Simulation summary

Compound; Space group; Case; Method; Remark; Result; experiment
ZnIn5; R32; (0001) in-plane biaxial strain of +1%; MACE-MPA-0 (machine-learned potential); -; volume 25.6 Å³ per atom; -
K2Co2Ta4O13; C2/m; -; PBE+U; -; calculated gap between filled and empty bands at the mesh's k-points, which can be wider than the band gap (0 if under 0.1 eV) 2.72 eV; -
YScB2O6; R-3; (0001) in-plane biaxial strain of +3%; LDA; -; "hole mass (harmonic mean over directions) 1.604 m_e; energy relative to the unstrained cell 17.10 meV/atom; mean in-plane stress, positive in tension 8.875 GPa"; -
K3PS4; I-42m; -; HSE06; -; calculated smallest direct gap 3.732 eV; -
SiO2; Pna2_1; +0.8% [001] uniaxial strain; PBEsol; -; lowest optical phonon at the zone centre (negative if imaginary) 90.71 cm⁻¹; -
YScAl2O6; P-3m1; -; r2SCAN; -; mean electron effective mass 0.44 electron masses; -
La2CdGe; Amm2; -; PET-OMat-S (machine-learned potential); -; formation energy -0.55 eV per atom; -
BaPbNb2O6; P4mm; -; MACE-MPA-0 (machine-learned potential); -; lowest optical phonon at the zone centre (negative if imaginary) 34.69 cm⁻¹; -
K2PbBr6; P4/mnc; -; PET-MAD-S 1.6 (machine-learned potential); without LO-TO splitting; highest zone-center phonon frequency 175 cm⁻¹; -
MgZnO2; R3m; +0.5% biaxial strain in the (0001) plane; rigid-ion Morse (force field); -; lowest optical phonon at the zone centre (negative if imaginary) 114.8 cm⁻¹; -
GeBiSb3Te7; P3m1; (0001) in-plane biaxial strain of -0.75%; SCAN; -; calculated band gap 0.32 eV; -
CoP4; Immm; -; PBEsol; -; lowest optical phonon at the zone centre (negative if imaginary) -91.41 cm⁻¹; -
Sb4NBr; P3m1; -; optB88-vdW; -; density of states within about 0.4 eV of the Fermi level 0.401 states/eV per atom; -
HfSnGe2O8; Cmm2; (001) in-plane biaxial strain of +1.5%; HSE06@PBE; -; calculated band gap 3.44 eV; -
AuInCl4; R-3m; -; PET-OMat-S+D3(BJ) (machine-learned potential); -; "elastic constant C11 18.56 GPa; elastic constant C12 28.43 GPa; elastic constant C13 12.91 GPa; elastic constant C33 21.42 GPa; elastic constant C44 10.64 GPa"; -
rock salt YAs; Fm-3m; -; PBE; -; "density of states within about 0.2 eV of the Fermi level 0.110 states/eV per atom; Drude plasma energy (mean over directions) 2.279 eV; resistivity times mean free path, ρλ (mean over directions) 65.64 10⁻¹⁶ Ω m²"; -
Ru3CoAl6; P3m1; -; PET-OMat-S (machine-learned potential); -; volume 15.2 Å³ per atom; -
Na2TaNbO6; Pm; -; MACE-MPA-0 (machine-learned potential); "doubtful; without LO-TO splitting"; highest zone-center phonon frequency 881 cm⁻¹; -
Ta8Nb2Ge5; C2/m; -; PBEsol; -; mean distance from the Ge site to its 6 nearest neighbours 2.627 Å; -
GeBi2Te4; R-3m; under 3 GPa pressure; HSE06; -; calculated smallest direct gap 0.685 eV; GeBi2Te4 (R-3m) at ambient pressure: band gap = 0.18 eV
bridgmanite (MgSiO3); Pnma; +1.5% uniaxial strain along [100]; PBEsol; -; volume 8.3 Å³ per atom; unstrained MgSiO3 (Pnma): volume = 8.12 Å³/atom (diffraction)
In2PAs; P3m1; P3m1 configuration, 33% heteroatomic pairs; GFN1-xTB (tight binding); -; volume 27.3 Å³ per atom; -
Nb6GaPb; Pm-3; -; MACE-MPA-0 (machine-learned potential); -; "longitudinal speed of sound in a polycrystal 4.752 km/s; transverse speed of sound in a polycrystal 2.573 km/s; elastic Debye temperature 323.6 K"; -
Te; Pmma; -; SevenNet-0 (machine-learned potential); doubtful: it relaxed to a cell whose proportions differ from the given one's by over 8%; volume 32.7 Å³ per atom; Te (P3121): volume = 33.99 Å³/atom (diffraction)